| Crystal | Space group | Case | Functional | Remark | Result | experiment |
|---|---|---|---|---|---|---|
| In2BP3O12 | P63/m | - | MS2 | - | volume 13 Å³ per atom | volume 12.42 Å³/atom (293 K, diffraction) |
| zinc-blende AlP | - | - | revPBE+D3 | - | bulk modulus 92 GPa | bulk modulus 95 GPa |
| GdFeO3 perovskite | - | - | HSE06+D3 | - | theoretical least direct gap 3.63 eV | band gap 2.18 eV (powder, UV-vis diffuse reflectance) |
| CeRu4P12 | Im-3 | - | r²SCAN0 | - | spin moment of Ce 0.96 μB | - |
| Sc2Al | P63/mmc | - | revTPSS | - | lattice constant a 4.871 Å; lattice constant c 6.114 Å | a = 4.888, c = 6.166 Å (Ni2In type, powder, X-ray diffraction) |
| InSb2Se4Br | C2/m | - | optB86b-vdW | - | lattice constant a 20.876 Å; lattice constant b 4.033 Å; lattice constant c 11.970 Å; cell angle β 118.66 degrees | a = 20.772, b = 4.002, c = 11.939 Å (293 K, X-ray diffraction, on the paper's own axes) |
| AlB2-type LuB2 | P6/mmm | - | PET-OMATPES (a learned potential that was trained on r²SCAN), at its own relaxed structure and not DFT's | - | volume 11 Å³ per atom | volume 11.26 Å³/atom (diffraction) |
| Cs2HfF6 | P-3m1 | - | HSE06+D3 | the highest polar mode's | TO phonon at Γ 473 cm⁻¹ | - |
| LiF | - | - | DFT (LDA) | of the electrons alone, at long wavelengths | refractive index 1.46; birefringence 0.000 | refractive index 1.445 (single crystal, at 193.5 nm) |
| Gd2CuO4 | I4/mmm | - | r²SCANh | - | theoretical band gap 1.8 eV | optical gap 1.36 eV |
| rhombohedral KIO3 | - | - | r²SCAN+D4 | - | volume 18 Å³ per atom | KIO3 (P1): volume 17.78 Å³/atom (diffraction) |
| Ni2SiO4 spinel | - | - | DFT-r2SCAN | in its own antiferromagnetic order | magnetic moment 0.0 μB per atom | - |
| 6H-B Ba3NiSb2O9 | - | - | HSEsol | in its own antiferromagnetic order | magnetic moment 0.0 μB per atom | - |
| Mn3Sn | P63/mmc | - | BEEF-vdW | - | elastic constant C33 125 GPa; elastic constant C44 49.5 GPa; elastic constant C66 55.2 GPa | C33 165.3 GPa (hexagonal kagome, antiferromagnetic, single crystal, 300 K, resonant ultrasound spectroscopy), C44 52 GPa (hexagonal kagome, antiferromagnetic, single crystal, 300 K, resonant ultrasound spectroscopy), C66 50.8 GPa (hexagonal kagome, antiferromagnetic, single crystal, 300 K, resonant ultrasound spectroscopy) |
| NiSO4 | Cmcm | - | rVV10 | - | volume 11 Å³ per atom | volume 10.68 Å³/atom (diffraction) |
| C14 ScMn2 | P63/mmc | - | SCAN | - | spin moment of Mn 3.21 μB | - |
| antifluorite Li2O | - | - | revPBE | - | lattice constant a 4.685 Å | a = 4.61 Å (300 K, neutron diffraction) |
| Ti2InC MAX phase | - | - | vdW-DF3-opt2 | - | bulk modulus 136 GPa | bulk modulus 148 GPa (MAX phase) |
| cotunnite-type CaH2 | - | - | r²SCAN+rVV10 | - | volume 12 Å³ per atom | volume 11.98 Å³/atom (diffraction) |
| rutile NiF2 | - | - | r²SCAN+D3 | - | spin moment of Ni 1.70 μB | ordered moment 2 μB (rutile, for Ni) |
| YFe3 | R-3m | - | PET-OMat (a learned potential that was trained on PBE), at its own relaxed structure and not DFT's | - | formation energy -0.1 eV per atom | - |
| TlAgSe2 | P-31m | - | optB88-vdW | - | magnetic moment 0.0 μB per atom | - |
| 2-MnP4 | - | - | PBE0 | - | theoretical band gap 2.3 eV | MnP4 (monoclinic 8-layer (8L), C2/c): band gap 0.28 eV (single crystal, thermal gap, twice the resistivity activation energy, resistivity vs temperature) |
| TlBiTe2 | R-3m | on the r2SCAN+rVV10 structure | DD-r²SCANH | without spin–orbit coupling, which may invert its bands | theoretical band gap 0.7 eV | - |